At the PET-OMat-S+D3(BJ) (machine-learned potential) level, 2H-tungsten diselenide (#194) ((0001) in-plane biaxial strain of +2%) (remark: without LO-TO splitting) shows a highest Γ-point phonon frequency of 299 cm^-1. In experiments on unstrained WSe2 (P63/mmc), the highest zone-centre phonon is 310 cm⁻¹ (resonant Raman scattering). According to r2SCAN meta-GGA, HfRe2 (P63/mmc) (+1.5% biaxial strain in the (0001) plane) (remark: without LO-TO splitting) has a highest Γ-point phonon frequency of 236 cm^-1. At the PET-OMat-S (machine-learned potential) level, a sheet of ordered CdS0.5Se0.5 (lattice fixed to that of Sn2SSe) (remark: without LO-TO splitting) shows a highest Γ-point phonon frequency of 258 cm^-1. According to PET-MAD-S 1.6 (machine-learned potential), CdHgZnS3 (#156) (remark: without LO-TO splitting) has a highest Γ-point phonon frequency of 323 cm^-1. At the PET-MAD-S 1.6 (machine-learned potential) level, SnGeO4 (P21/c) (+1.6% biaxial strain in the (001) plane, other dimensions held) (remark: without LO-TO splitting) shows a highest Γ-point phonon frequency of 692 cm^-1. According to DFT (PBEsol), ZrNbSi2 (#47) (external pressure of 2.5 GPa) (remark: without LO-TO splitting) has a highest Γ-point phonon frequency of 400 cm^-1. According to MACE-MPA-0 (machine-learned potential), Ti2GeO6 (#21) (remark: without LO-TO splitting) has a highest Γ-point phonon frequency of 925 cm^-1. According to PBE+D3(BJ), zincblende gallium phosphide (#216) (remark: without LO-TO splitting) has a highest Γ-point phonon frequency of 367 cm^-1. Experimentally, GaP (F-43m) has a highest zone-centre phonon of 367 cm⁻¹ (zinc blende, Raman spectroscopy). According to SevenNet-l3i5+D3(BJ) (machine-learned potential), In2GaAlO6 (#8) (remark: without LO-TO splitting) has a highest Γ-point phonon frequency of 755 cm^-1. At the PET-MAD-S 1.6 (machine-learned potential) level, NiCu2 (#225) (remark: without LO-TO splitting) shows a highest Γ-point phonon frequency of 275 cm^-1. According to PET-OMAD-S (machine-learned potential), cubic perovskite BTO (under +1.5% shear between [110] and [001]) (remark: without LO-TO splitting) has a highest Γ-point phonon frequency of 460 cm^-1. In experiments on unstrained BaTiO3 (P4mm), the highest zone-centre phonon is 515 cm⁻¹ (single crystal, Raman). At the DFT-LDA level, anatase TiO2 (I41/amd) (remark: without LO-TO splitting) shows a highest Γ-point phonon frequency of 643 cm^-1. In the lab, it shows a highest zone-centre phonon of 639 cm⁻¹ (anatase, powder, Raman). At the PET-OMAD-S+D3(BJ) (machine-learned potential) level, BiSbSe2Te (#160) (remark: without LO-TO splitting) shows a highest Γ-point phonon frequency of 196 cm^-1. In experiments on it, the highest zone-centre phonon is 186.6 cm⁻¹ (5 K, polarised Raman scattering). At the DFT (PBEsol) level, ZnAg2Sn (#225) (remark: without LO-TO splitting) shows a highest Γ-point phonon frequency of 119 cm^-1. According to GFN1-xTB (tight binding), ordered Sn0.5Ge0.25Si0.25 (#115) (remark: without LO-TO splitting) has a highest Γ-point phonon frequency of 339 cm^-1. According to EAM (force field), AgCu2Al (#160) (remark: without LO-TO splitting) has a highest Γ-point phonon frequency of 254 cm^-1. According to GFN1-xTB (tight binding), α-titanium (biaxially strained by +2.4% in the (0001) plane, cell otherwise fixed) (remark: without LO-TO splitting) has a highest Γ-point phonon frequency of 292 cm^-1. According to SevenNet-l3i5 (machine-learned potential), Ti2NbN3 (#71) (remark: without LO-TO splitting) has a highest Γ-point phonon frequency of 542 cm^-1. According to r2SCAN meta-GGA, AgMnSi (#216) (remark: without LO-TO splitting) has a highest Γ-point phonon frequency of 234 cm^-1. At the SevenNet-l3i5 (machine-learned potential) level, La2TiRuO6 (#123) (remark: without LO-TO splitting) shows a highest Γ-point phonon frequency of 713 cm^-1. According to DFT (PBEsol), Al2O3 (R-3) (-1% uniaxial strain along [0001]) (remark: without LO-TO splitting) has a highest Γ-point phonon frequency of 734 cm^-1. Experiment gives unstrained Al2O3 (corundum, R-3c) a highest zone-centre phonon of 751 cm⁻¹ (ceramic, Raman backscattering). According to DFT (PBEsol), K2WO4 (dipotassium tungstate) (#12) (biaxially strained by +1.6% in the (001) plane, cell otherwise fixed) (remark: without LO-TO splitting) has a highest Γ-point phonon frequency of 920 cm^-1. In experiments on unstrained K2WO4 (C2/m), the highest zone-centre phonon is 927 cm⁻¹ (powder, Raman spectroscopy). At the DFT (PBEsol) level, CsZnAs3O6 (#146) (remark: without LO-TO splitting) shows a highest Γ-point phonon frequency of 784 cm^-1. According to MACE-MPA-0+D3(BJ) (machine-learned potential), ZnSn3O4 (P4mm) (remark: without LO-TO splitting) has a highest Γ-point phonon frequency of 529 cm^-1. According to DFT (PBEsol), hexagonal diamond silicon (#194) (uniaxially strained by +1.6% along [0001]) (remark: without LO-TO splitting) has a highest Γ-point phonon frequency of 501 cm^-1. Experimentally, unstrained Si (4-layer polytype, P63/mmc) has a highest zone-centre phonon of 516 cm⁻¹ (powder, Raman at room temperature). At the DFT (PBE) level, Ca2ScTaO6 (#123) (remark: without LO-TO splitting) shows a highest Γ-point phonon frequency of 799 cm^-1. At the GFN1-xTB (tight binding) level, W2Mo2S7Te (P3m1) (remark: without LO-TO splitting) shows a highest Γ-point phonon frequency of 448 cm^-1. According to DFT-LDA, wurtzite cadmium sulphide (#186) ((0001) in-plane biaxial strain of +3%) (remark: without LO-TO splitting) has a highest Γ-point phonon frequency of 305 cm^-1. In the lab, CdS (F-43m) shows a highest zone-centre phonon of 246 cm⁻¹ (film, 4.1 nm, 100 K, in situ resonant Raman). At the DFT (PBE) level, SnSi7 (P-43m) (-1% biaxial strain in the (001) plane) (remark: without LO-TO splitting) shows a highest Γ-point phonon frequency of 477 cm^-1. At the SevenNet-0+D3(BJ) (machine-learned potential) level, ScGaAlInO6 (#146) (uniaxially strained by +1.5% along [0001]) (remark: without LO-TO splitting) shows a highest Γ-point phonon frequency of 653 cm^-1. According to DFT (PBEsol), Hg2BrI (I4mm) (+2% biaxial strain in the (110) plane) (remark: without LO-TO splitting) has a highest Γ-point phonon frequency of 186 cm^-1. At the SevenNet-0 (machine-learned potential) level, HfNbCN (#123) ((001) in-plane biaxial strain of +1.5%) (remark: without LO-TO splitting) shows a highest Γ-point phonon frequency of 482 cm^-1.